Simulation summary

monoclinic Co5Fe (space group Cm) (+3.6% shear strain between [001] and [010]) was studied in PBEsol, where its mean NN distance equals 2.413 angstrom, its minimum distance from Fe to its nearest neighbors equals 2.428 angstrom and its d_max from Fe to its first coordination shell equals 2.514 angstrom. Within PBE, In2GaAlSb4 (space group P3m1) (remark: doubtful) is found to have a density of states N(E) averaged over approximately EF ± 0.2 eV of 0.026 states/eV per atom. orthorhombic Hf2SrBaO6 (space group Amm2) was studied in WC, where its conduction-band effective mass equals 0.45 m₀. cubic CdF2 was studied in r2SCAN, where its formation energy from the elements equals -2.48 eV atom⁻¹. Experiment gives it a formation enthalpy of -164.9 kcal/mol (298 K). Within PBEsol, monoclinic In2GeSiO7 (space group Cm) is found to have a conduction-band effective mass of 0.29 m₀. orthorhombic NiPdCoFe (space group Pmmm) was studied in PET-OMat-S (machine-learned potential), where its formation energy from the elements equals -0.03 eV atom⁻¹. Within r2SCAN+rVV10, orthorhombic PbBr2 (space group Cmce) (+3% biaxial strain in the (001) plane) is found to have an elastic strain energy of 5.421 meV/atom and a half-trace of the in-plane stress tensor (compression negative) of 0.807 GPa. orthorhombic Ge2SnTiO6 (space group Pmm2) was studied in PBE (remark: doubtful), where its directionally averaged hole effective mass (harmonic mean) equals 0.852 m₀. Within PBE0@PBE, tetragonal ZnP4 (space group P4_12_12) (-2.4% uniaxial strain along [100]) is found to have a calculated direct gap Eg,dir of 1.997 eV. Sb (space group Im-3m) was studied in SevenNet-0 (machine-learned potential), where its cell volume per atom equals 27.1 Å³/atom. Experiment gives Sb (R-3m) a volume of 29.96 Å³/atom (4 K, diffraction). magnesiochromite (Cr2MgO4) was studied in MACE-MPA-0 (machine-learned potential) (remark: not the ground state), where its Hill-averaged shear modulus GH equals 60.36 GPa, its E_VRH equals 161.0 GPa, its elastic constant C11 equals 219.0 GPa, its elastic constant C12 equals 132.4 GPa and its elastic constant C44 equals 75.40 GPa. A sheet of Sn2Ge2P2IBr (-1.5% biaxial strain in its plane) was studied in PBEsol, where its mean NN distance equals 2.602 angstrom, its thickness between the outermost atoms equals 9.277 angstrom, its minimum distance from P to its nearest neighbors equals 2.385 angstrom and its d_max from P to its first coordination shell equals 2.704 angstrom. Within LDA, 3R-MoTe2 is found to have a conduction-band effective mass of 0.47 m₀. Within PBE+U, monoclinic NbMn3Li2O8 (space group C2/m) is found to have a magnetization M of 0.29 μB per atom. Within PBEsol, monoclinic Al3In2NP4 (space group Cm) (-2% biaxial strain in the (010) plane) is found to have a d_max from N to its first coordination shell of 2.184 angstrom and a strain component in the direction normal to (010) of 1.462 %. orthorhombic InB7N4P4 (space group Pmm2) was studied in PET-MAD-S 1.6+D3(BJ) (machine-learned potential), where its min. optical phonon freq. at Γ (imag. as negative) equals -46.83 cm-1.